Calculated properties

r2SCAN+rVV10 predicts that TiSn2PtSe8 (Cm) has a cell parameter a of 24.41 Å, a b lattice parameter of 3.746 Å, a c-axis length of 6.558 Å, a D_calc of 6.393 g/cm^3, a mean nearest-neighbour distance of 2.578 Å and a lattice parameter β (conventional cell) of 105.6 °.

hybrid DFT (HSE06) predicts that YMn3Ga9 (C2/m) (-1.5% uniaxial strain along [001]) has a magnetization M of 0.71 Bohr magnetons per atom.

WC gives CaSr2B2Se6 (C2/m) (at the lattice parameters of Ba2CaB2Se6) a computed smallest valence-to-conduction band gap at the same k-point of 1.540 eV.

DFT (LDA) predicts that tantalum aluminum carbide (Ta5AlC2) (P-6m2) (remark: doubtful: it includes the strain energy of another functional's geometry) has an E_form of -0.45 eV/atom.

hybrid DFT (HSE06) predicts that MgBaSeSO8 (R3) (at 5 gigapascals) has a mean atomic volume of 12.4 Å^3/atom.

DFT (PBEsol) predicts that B8AsP3Sb4 (C2) has a computed energy band gap of 0.80 eV.

r2SCAN+D3(BJ) gives Pt3Ta2S6Se4 (P3m1) a N(E) within ~0.4 eV of EF of 0.266 states/eV per atom.

DFT (r2SCAN) predicts that calcium iron nickel silicide (CaFeNiSi2) (I-4m2) (-2% biaxial strain parallel to (001)) has a (001) out-of-plane strain of 1.644 %.

hybrid DFT (HSE06) gives BaIn6Sn2 (P4/mmm) (remark: without LO-TO splitting) an ω_max(Γ) of 139 cm^-1.

hybrid DFT (HSE06) predicts that K4HF3 (Pm-3m) has a mean atomic volume of 20.0 Å^3/atom.

r2SCAN+rVV10 predicts that PtS2F2 (C2/m) (at 3 GPa) has a cell parameter a of 6.798 Å, a b lattice parameter of 3.127 Å, a c-axis length of 8.409 Å, a D_calc of 5.805 g/cm^3, a mean nearest-neighbour distance of 1.961 Å and a shortest Pt nearest-neighbour distance of 2.019 Å.

r2SCAN0 predicts that V2OH2F2 (C2/c) has a computed energy band gap of 4.03 eV.

rVV10 predicts that C16H4Cl4N4 (P-1) (+1% (001) biaxial strain, out-of-plane dimension fixed) (remark: doubtful) has an electron effective mass of 3.58 m_0.

PBEsol+D3(BJ) predicts that calcium indium oxide (Ca6In2O) (Fm-3m) has a computed energy band gap of 0.00 eV.

PET-OMat-S (machine-learned potential) predicts that intermetallic W2MoCo3 (Pmm2) has a bulk modulus B0 of 250 GPa.

DFT (PBEsol) predicts that Mg3ZnO4 (R-3m) has an E_form of -2.46 eV/atom.

DFT (r2SCAN) gives Au2NiSn (P4/mmm) (remark: without LO-TO splitting) an ω_max(Γ) of 181 cm^-1.

hybrid DFT (HSE06) gives Lu3O4Br (P4/mmm) an E_form of -3.30 eV/atom.

DFT (PBEsol) predicts that Ti2Si2O7 (C2/m) (+0.75% [010] uniaxial strain) has a cell parameter a of 6.313 Å, a b lattice parameter of 8.135 Å, a c-axis length of 4.796 Å, a D_calc of 3.634 g/cm^3, a mean nearest-neighbour distance of 1.701 Å and a shortest Ti nearest-neighbour distance of 2.019 Å.

DFT (r2SCAN) gives AlAgSe2O8 (C2/m) (at 6 gigapascals) a mean atomic volume of 11.7 Å^3/atom.

PET-OMat-S (machine-learned potential) gives barium magnesium arsenide (Ba2MgAs2) (Cmc2_1) (remark: without LO-TO splitting) an ω_max(Γ) of 238 cm^-1.

SevenNet-0 (machine-learned potential) predicts that intermetallic Hf3Rh2PtAl3 (P-62m) (remark: doubtful: it relaxed to a cell whose proportions differ from the given one's by over 8%) has a bulk modulus B0 of 159 GPa.

rev-vdW-DF2 gives C28H14Br2N4 (P-1) (remark: doubtful: the gap is so narrow that the bands may be crossed or inverted) a computed smallest valence-to-conduction band gap at the same k-point of 0.147 eV.

DFT (PBEsol) gives titanium hafnium vanadium oxide (TiHf2VO8) (C222) (-1% biaxial strain parallel to (100)) a mean atomic volume of 12.3 Å^3/atom.

SG4 gives LaBi2 (P4/nmm) (remark: doubtful: it includes the strain energy of another functional's geometry) an E_form of -0.71 eV/atom.

DFT (LDA) gives SnPtSSe3 (Pm) (remark: doubtful: it relaxed to a cell whose proportions differ from the given one's by over 8%) a mean atomic volume of 21.1 Å^3/atom.

optB88-vdW predicts that hexagonal Li3Sb (P63/mmc) (+1.2% biaxial strain in the (0001) plane) has a computed smallest valence-to-conduction band gap at the same k-point of 1.867 eV. In experiments on Li3Sb (Fm-3m), the smallest direct gap is 3.1 eV (film, optical).

hybrid DFT (HSE06) predicts that K2Pb2AsP (R3m) has a computed smallest valence-to-conduction band gap at the same k-point of 0.904 eV and a directionally averaged hole effective mass (harmonic mean) of 0.425 m_0.

MS-PBEl predicts that intermetallic Zr2TiCo3Cu6 (Fmmm) has a N(E) within ~0.4 eV of EF of 0.391 states/eV per atom.

PET-OMAD-S (machine-learned potential) gives barium technetium selenide (Ba2TcSe4) (I4/mmm) (-1.2% biaxial strain parallel to (100)) a strain energy of 2.084 meV atom⁻¹ and an average of the two in-plane principal stresses (tension taken as positive) of -1.097 GPa.

DFT (PBEsol) predicts that ordered Fe6GaSi0.5Ge0.5 (I4/mmm) (FM) has an E_form of -0.19 eV/atom.

MACE-MPA-0 (machine-learned potential) gives Hg3Be2S4Se (Imm2) a bulk modulus B0 of 57 GPa.